Simulation summary

ordered Sr0.5Ca0.5O (No. 166), under biaxial strain of -1% in the (0001) plane
functional: DFT-HSE06
lattice strain Δd/d0 of the (0001) planes: 0.568 %

TaW2S2Se4 (P3m1)
functional: r²SCAN+rVV10
ρ: 8.432 g/cm³
⟨dNN⟩: 2.506 Å
unit cell dimension a: 3.357 Å
c-axis length: 18.74 Å
average nearest-neighbor distance at the 6-coordinate W site: 2.521 Å

Pd3Fe7 (No. 12), spin polarization neglected
functional: DFT-r2SCAN
unit cell dimension a: 12.91 Å
b-axis lattice constant: 3.568 Å
c-axis length: 5.075 Å
ρ: 10.29 g/cm³
⟨dNN⟩: 2.459 Å

Nb2Pd (No. 69)
functional: DFT-r2SCAN
bulk modulus B0: 193 GPa

Ru4ZnGa5 (No. 123)
functional: DFT-HSE06
DOS near EF (about ±0.2 eV): 0.261 states/eV per atom
single-crystal elastic constant C11: 310.5 GPa
single-crystal elastic constant C12: 132.9 GPa
single-crystal elastic constant C13: 117.3 GPa
single-crystal elastic constant C33: 305.6 GPa

Ta2MoPt (No. 123)
functional: r²SCAN+SOC
DOS near EF (about ±0.2 eV): 0.812 states/eV per atom
Fermi velocity averaged over the Fermi surface: 3.898 10⁵ m/s

In2S3 (Cc), -4.5% uniaxial strain along [010], other dimensions held
functional: DFT-PBEsol
average electron effective mass: 0.18 mₑ

C22I14 (C2/m)
functional: rVV10
min. optical phonon freq. at Γ (imag. as negative): -28.04 1/cm

LuAg7O12 (No. 204)
functional: OFR2
DOS near EF (about ±0.4 eV): 0.349 states/eV per atom

ZnSiO3 (No. 51)
functional: rev-vdW-DF2
remark: doubtful
directional harmonic mean hole mass ⟨1/mh*⟩⁻¹: 1.864 mₑ

D019 Fe3Sn
functional: DFT-r2SCAN
V/N: 14.2 Å³/atom
expt.: volume 13.98 Å³/atom (diffraction)

Zr2CoSi2 (C2/m)
functional: DFT-PBEsol
computed Eg: 0.00 eV